{"formula": "Ba₂Ca₂Hf₂O₇(O₂)", "sg": "No. 4", "xc": "r2SCAN", "V/N [Å³ per atom]": 15.0}
{"formula": "PbBi₂O₆", "sg": "No. 162", "xc": "r2SCAN", "V/N [Å³ per atom]": 16.0}
{"formula": "Cu-doped (10^16.7 cm⁻³) ZnTe alloyed with 10% CdTe and grown at 700 °C with an anion share of 1", "xc": "r2SCAN", "log₁₀ of the hole density in cm⁻³": 18.71, "acceptor transition level relative to the VBM [eV]": 0.0894, "common logarithm of the compensating charge per cubic centimetre": 12.4, "log₁₀ of the solute saturation concentration in cm⁻³": 20.36, "chemical potential excess over saturation [eV]": -1.08}
{"formula": "Y2Ru", "sg": "I4/mcm", "xc": "PBE", "mass per unit volume [g/cc]": 6.29, "cohesive energy [eV/atom]": 5.35, "total density of states (TDOS) at EF [per eV per atom]": 0.72}
{"formula": "B2 YZn", "sg": "No. 221", "xc": "r2SCAN", "magnetization M [μ_B/atom]": 0.00}
{"formula": "BaMg₂Si₂", "sg": "No. 139", "case": "(1 1 2) slab", "xc": "PBE", "specific surface energy [J/m2]": 0.73}
{"formula": "magnesium-doped GaN with a dopant concentration of 10^15.8 cm⁻³, annealed at 860 °C after growth at 1100 °C, an anion share of 1 and a hydrogen partial pressure of 10^0 bar", "xc": "r2SCAN", "remark": "hydrogen from H2 or its compound with the anion, whichever gives it the lower chemical potential", "Fermi level at room temperature [eV]": 0.259, "acceptor transition level relative to the VBM [eV]": 0.218}
{"formula": "AcMg₃", "sg": "No. 225", "xc": "PBE", "V/N [Å³ per atom]": 28.8}
{"formula": "CrVO5", "sg": "C2", "xc": "r2SCAN", "magnetization M [μ_B/atom]": 0.00}
{"formula": "hcp Re", "sg": "No. 194", "xc": "PBE", "theoretical band gap [eV]": 0.00, "observed": "band gap 0 eV (a metal, no gap)"}
{"formula": "RbBiCo2O6", "sg": "R-3", "xc": "r2SCAN", "E_f [eV/atom]": -1.32}
{"formula": "Li2PbHg3Cl12", "sg": "C2/m", "xc": "HSE06+D3", "E_f [eV/atom]": -1.05}